With PBEsol, we obtain for NiSnSb2 (space group R3m) a V/N of 27.7 Å³ per atom.
Calculations on SiO2 (space group P3221) (at 9 GPa) with PET-OMAD-S (machine-learned potential) yield a V/N of 10.8 Å³ per atom. When SiO2 (P3121) at ambient pressure is measured, the volume is 12.62 Å³/atom (diffraction).
Calculations on PbZnSSe (space group P4/mmm) with r²SCAN yield a V/N of 23.4 Å³ per atom.
Calculations on Cd2SeTe (space group R-3m) with PBEsol yield a V/N of 24.6 Å³ per atom.